HfPtCu2 (P4/mmm) was studied in HSE12s (remark: without LO-TO splitting), where its highest zone-center phonon frequency equals 173 cm-1.
When P (orthorhombic A17 black phosphorus, Cmce) at ambient pressure is measured, the highest zone-centre phonon is 467 cm⁻¹ (Raman). Within PET-OMat-S+D3(BJ) (machine-learned potential), P (R-3m) (at 4 GPa) (remark: without LO-TO splitting) is found to have a highest zone-center phonon frequency of 583 cm-1.
Within HSE06 hybrid DFT, Ru2NiAl3 (P4/mmm) (remark: without LO-TO splitting) is found to have a highest zone-center phonon frequency of 379 cm-1.
Within BEEF-vdW, TiNiCuAl (F-43m) (pressurized to 8 GPa) (remark: without LO-TO splitting) is found to have a highest zone-center phonon frequency of 324 cm-1.